Simulation summary

r²SCAN gives Ag8Ga7O16Pd(201) (space group #12) (remark: may be polar) a surface energy of 1.04 J/m².
HSE gives Gd2OS2 (space group #62) a calculated least direct gap of 3.01 eV.
HSE predicts that Ba4C2CuLiO10 (space group #121) has a calculated band gap of 2.69 eV.
r²SCAN+rVV10 predicts that the (110) surface of Th2PdSi3 (space group Fmmm) has a surface energy of 1.56 J/m².
r²SCAN gives BaPtSi3(001) (space group #107) a surface energy of 0.96 J/m².
HSE gives BiInTe (space group #62) a formation energy of -0.31 eV per atom.
r²SCAN predicts that a dilute Rh solute in Zr2GaC (space group P63/mmc) has a heat of solution of Rh of -0.12 eV, a heat of solution of Rh at saturation of 1.13 eV and a change of volume by one atom of Rh of -2.7 Å³.
r²SCAN+U gives Co3Fe8O16Zn (space group #1) a formation energy of -1.62 eV per atom.
r²SCAN+rVV10 predicts that Al7La2Mg (space group #115) has a shear modulus of 34 GPa and a Young's modulus of 88 GPa.
r²SCAN gives Hf2CuGe4 (space group Cmcm) a formation energy of -0.46 eV per atom.
r²SCAN gives SrBiO2(NO3) (space group Cmcm) a bulk modulus of 47 GPa.
r²SCAN+rVV10 predicts that Cl6MgRb4(12-32) (space group #167) has a surface energy of 0.31 J/m².
r²SCAN gives GeO3Zn (space group #62) a bulk modulus of 233 GPa.
r²SCAN predicts that a neutral O vacancy in AgNbO3 (space group C2/m) has a change of the net moment by a vacancy of 0.00 μB.
derived from HSE06, and from the study of self-trapping (r²SCAN, with the carrier's self-interaction removed), with any spin-orbit correction predicts that ordered PbHf0.75Ti0.25O3 (space group #6) has a calculated band gap, with any spin-orbit shift, less the depth of the self-trapped electron's level of 2.15 eV.
the study of a defect (r²SCAN, against HSE06's band edges) gives Si on Se's site in Cu3POSe3 (space group Cm) a defect's formation energy in mid-gap, under the growth that favours it of 5.39 eV.
the study of a defect (r²SCAN, against HSE06's band edges) predicts that Pb on Bi's site in Aurivillius-phase SrBi2Ta2O9 (space group Cmc21) has a defect's formation energy in mid-gap, under the growth that favours it of 0.38 eV.
r²SCAN predicts that the (10-2) surface of Mg6AuIn3 (space group P21/m) has a surface energy of 0.70 J/m².
HSE gives As2Ba2S5 (space group #29) a calculated band gap of 2.01 eV. In experiments on As2Ba2S5 (Pca21), the band gap is 2.02 eV (powder, diffuse reflectance).
r²SCAN predicts that MoTaTi (space group #107) has a magnetic moment of 0.00 μB per atom.
HSE06 (on a learned potential's structures, which DFT didn't relax again where its forces were small, with any size correction from that potential's own relaxations, and in HSE06's lattice) predicts that ilmenite-type CdO3Ti has a migration barrier for interstitial Cu along the easiest path, by HSE06 of 1.347 eV.
r²SCAN+D4 gives F32H16N16O48SiXe15 (space group #8) a magnetic moment of 0.00 μB per atom.
r²SCAN gives Mg2AuZn (space group P21/m) a magnetic moment of 0.00 μB per atom.
RPBE predicts that CuNd3Se7Sn(10-10) (space group #173) has an adsorption energy of H by RPBE of 0.58 eV.
DD-RSH-CAM with spin-orbit coupling predicts that orthorhombic SiSr2 has a calculated band gap of 0.77 eV.
r²SCAN+rVV10 gives CuPt2Sn4(10-11) (space group #166) a surface energy of 0.96 J/m².
r²SCAN gives OSc3Zn (space group #221) a density of 4.37 g/cm³, an energy above competing phases of -53 meV/atom, a cohesive energy of 4.80 eV/atom and a states at Fermi level of 0.42 per eV per atom.
HSE predicts that BrCs16F15 (space group #225) has a calculated band gap of 7.22 eV.
the study of doping limits (r²SCAN+rVV10, against HSE06's band edges) predicts that GaTe (space group #160) has a p-type doping limit above the valence-band top of -1.37 eV.
r²SCAN gives AlPtZr (space group #189) a formation energy of -1.15 eV per atom.
HSE gives F4La2S (space group #166) a calculated least direct gap of 4.84 eV, a calculated band gap with spin-orbit coupling of 4.79 eV, a density of 5.67 g/cm³ and an energy above competing phases of 4 meV/atom.
r²SCAN gives kesterite-type Ag2GeSe4Zn a formation energy of -0.40 eV per atom.